{"formula": "AgCuSe", "sg": "No. 12", "xc": "r²SCAN", "V/N [Å³/atom]": 20.0, "measured": "AgCuSe (Pmmn): volume = 17.57 Å³/atom (diffraction)"}
{"formula": "CaLaPtZn", "sg": "No. 38", "xc": "r²SCAN", "V/N [Å³/atom]": 25.3}